## wurtzite indium phosphide
GGA-PBEsol results
volume: 25.4 Å^3/atom
observed: InP (F-43m): volume = 25.27 Å³/atom (diffraction)

## Co1 Hf1 Ni1 Si2 in I-4m2, tetragonal, +0.75% (100) biaxial strain
PET-OMat-S (machine-learned potential) results
volume: 13.5 Å^3/atom

## Al1 H3 Se3 in P2₁2₁2₁, orthorhombic
MACE-MPA-0 (machine-learned potential) results
volume: 17.4 Å^3/atom

## Sb2 Se1 Te1 in P3m1, trigonal
optB88-vdW results
volume: 31.9 Å^3/atom

## sinoite (disilicon dinitride oxide), +2% (100) biaxial strain
PBE+D3(BJ) results
volume: 12.2 Å^3/atom
observed: unstrained Si2N2O (Cmc21): volume = 11.76 Å³/atom (diffraction)

## Na2CO3 in C2/m, +0.75% biaxial strain in the (001) plane
PET-OMat-S+D3(BJ) (machine-learned potential) results
volume: 11.5 Å^3/atom
observed: unstrained Na2CO3 (C2/m): volume = 11.39 Å³/atom (110 K, diffraction)

## C7 Ta5 W2 in R-3m, rhombohedral, -2% [1-100] uniaxial strain
GGA-PBE results
volume: 10.9 Å^3/atom

## Ga1 In3 Se2 Te2 in P3m1, trigonal
SevenNet-0+D3(BJ) (machine-learned potential) results
volume: 31.1 Å^3/atom

## Hf3 O8 Si1 in C2/m, monoclinic
GGA-PBE results
remark: doubtful
volume: 11.6 Å^3/atom

## B2 potassium bromide
r²SCAN+D4 results
volume: 31.0 Å^3/atom
observed: KBr (Fm-3m): volume = 35.94 Å³/atom (diffraction)

## Al2 C1 Mo2 N3 in P3m1, trigonal
MACE-MPA-0 (machine-learned potential) results
volume: 9.8 Å^3/atom

## Ge2 Ni1 Si2 Zr1 in C2, monoclinic
PET-OMat-S (machine-learned potential) results
volume: 16.0 Å^3/atom